Q: What does PBE give for S4 Sn1 Zr1 in No. 74?
A: The lattice constant a is 7.396 Å, the length of lattice vector b is 7.423 Å, the c lattice constant is 10.70 Å, the mass per unit volume is 3.825 g cm⁻³, the average nearest-neighbor distance is 2.576 Å and the mean Sn–neighbor distance (6 nearest neighbors) is 2.607 Å.

Task: estimate the PBEsol result for a Zn-for-Al substitution (Zn_Al) in Al2 N5 Sc3 in No. 166 (sublattice concentration 1/8).
Answer: lattice constant a 3.076 Å, c lattice constant 37.09 Å, doped-site bond distance d_avg, averaged over the 6 nearest neighbours 2.183 Å and relative variation of the volume per atom 0.825 %

Task: estimate the r2SCAN result for a Hf-for-Ti substitution (Hf_Ti) (next to 3 C and 3 N) in C1 N2 Ti3 in No. 164 (doped with 16.7% hafnium).
Answer: lattice constant a 3.061 Å, c lattice constant 7.476 Å, doped-site bond distance d_avg, averaged over the 6 nearest neighbours 2.231 Å and relative variation of the volume per atom 3.842 %

Task: estimate the PBE result for a Si-for-Ge substitution (Si_Ge) in FeSi-type cobalt monogermanide (sublattice concentration 1/16).
Answer: lattice constant a 4.623 Å, doped-site bond distance d_avg, averaged over the 13 nearest neighbours 2.629 Å and relative variation of the volume per atom -0.842 %

Task: estimate the PBEsol result for O1 Zr3 in No. 182.
Answer: lattice constant a 5.583 Å and c lattice constant 5.157 Å
In the lab, O1 Zr3 (P6322) shows a = 5.617, c = 5.185 Å (powder, doped, neutron diffraction).

Task: estimate the r2SCAN+D3(BJ) result for a Bi-for-Te substitution (Bi_Te) (site 2 of 4) in Mo1 S1 Te1 in No. 6 (doped with 12.5% bismuth).
Answer: lattice constant a 6.067 Å, length of lattice vector b 3.295 Å, c lattice constant 13.18 Å, doped-site bond distance d_avg, averaged over the 3 nearest neighbours 2.854 Å and relative variation of the volume per atom -0.322 %

Q: What does PBE+D3(BJ) give for Mo3 S8 V1 in No. 187?
A: The lattice constant a is 3.146 Å and the c lattice constant is 23.88 Å.

Q: What does r2SCAN give for a Mo-for-Ta substitution (Mo_Ta) in N2 Nb1 Ta1 in No. 36 (sublattice concentration 1/8)?
A: The lattice constant a is 5.749 Å, the length of lattice vector b is 5.885 Å, the c lattice constant is 5.091 Å, the doped-site bond distance d_avg, averaged over the 6 nearest neighbours is 2.223 Å and the relative variation of the volume per atom is -0.465 %.

Task: estimate the PBE result for a F-for-O substitution (F_O) in rutile rhodium dioxide (sublattice concentration 1/16).
Answer: lattice constant a 4.548 Å, c lattice constant 3.118 Å, doped-site bond distance d_avg, averaged over the 3 nearest neighbours 2.087 Å and relative variation of the volume per atom 1.138 %

Task: estimate the r2SCAN result for Al1 Ga1 N2 in No. 156.
Answer: lattice constant a 3.147 Å and c lattice constant 15.27 Å

Q: What does PBEsol give for a Bi-for-S substitution (Bi_S) (site 4 of 8) in Cd1 S4 Zn3 in No. 156 (doped with 12.5% bismuth)?
A: The lattice constant a is 3.879 Å, the c lattice constant is 26.55 Å, the doped-site bond distance d_avg, averaged over the 4 nearest neighbours is 2.698 Å and the relative variation of the volume per atom is 5.291 %.

Q: What does PBE give for a Sn-for-Sb substitution (Sn_Sb) in iron triantimonide (FeSb3) in No. 204 (sublattice concentration 1/24)?
A: The lattice constant a is 9.188 Å, the doped-site bond distance d_avg, averaged over the 2 nearest neighbours is 2.514 Å and the relative variation of the volume per atom is 0.300 %.

Task: estimate the r2SCAN result for an Au-for-Pt substitution (Au_Pt) in CaF2-type PtGa2 (sublattice concentration 1/8).
Answer: lattice constant a 5.953 Å, doped-site bond distance d_avg, averaged over the 8 nearest neighbours 2.639 Å and relative variation of the volume per atom 0.978 %

Q: What does PBEsol give for an Al-for-Ti substitution (Al_Ti) in pyrochlore lanthanum dititanate (sublattice concentration 1/8)?
A: The lattice constant a is 10.36 Å, the doped-site bond distance d_avg, averaged over the 6 nearest neighbours is 1.963 Å and the relative variation of the volume per atom is -0.356 %.

Q: What does PBEsol give for wurtzite tin carbide?
A: The lattice constant a is 3.554 Å, the c lattice constant is 5.818 Å, the mass per unit volume is 6.823 g cm⁻³, the average nearest-neighbor distance is 2.176 Å and the mean Sn–neighbor distance (4 nearest neighbors) is 2.178 Å.

Task: estimate the PBE result for Ge1 Ni6 Si1 in No. 123.
Answer: lattice constant a 3.543 Å and c lattice constant 7.087 Å

Task: estimate the PBE result for Cu2SnMoS6 in R3.
Answer: lattice constant a 6.270 Å and c lattice constant 17.31 Å

Q: What does PBEsol give for Te in Pm-3m?
A: The lattice constant a is 3.150 Å.

Q: What does PBE give for Al2 Ga1 N3 in No. 47?
A: The lattice constant a is 2.927 Å, the length of lattice vector b is 4.142 Å and the c lattice constant is 8.791 Å.

Task: estimate the PBE result for Al3 Cu1 Ti2 in No. 8.
Answer: lattice constant a 9.098 Å, length of lattice vector b 3.836 Å, c lattice constant 5.633 Å, mass per unit volume 4.332 g cm⁻³, average nearest-neighbor distance 2.700 Å and β angle of the conventional unit cell 110.5 deg

Q: What does PBEsol give for Al1 Ga2 In1 O6 in No. 8?
A: The lattice constant a is 11.45 Å, the length of lattice vector b is 3.061 Å and the c lattice constant is 6.375 Å.

Task: estimate the PBE result for Fe1 S2 Ti1 in No. 164.
Answer: lattice constant a 3.352 Å, c lattice constant 5.971 Å, mass per unit volume 4.796 g cm⁻³, average nearest-neighbor distance 2.433 Å and minimum interatomic distance 2.422 Å

Task: estimate the PBE+D3(BJ) result for a Br-for-O substitution (Br_O) in α-platinum dioxide in No. 164 (sublattice concentration 1/18).
Answer: lattice constant a 3.168 Å, doped-site bond distance d_avg, averaged over the 3 nearest neighbours 2.466 Å and relative variation of the volume per atom 11.56 %

Task: estimate the PBEsol result for a Nb-for-Ta substitution (Nb_Ta) in tantalum pentoxide (Ta2O5) in No. 65 (sublattice concentration 1/8).
Answer: lattice constant a 3.844 Å, length of lattice vector b 13.02 Å, c lattice constant 3.863 Å, doped-site bond distance d_avg, averaged over the 6 nearest neighbours 1.994 Å and relative variation of the volume per atom -0.081 %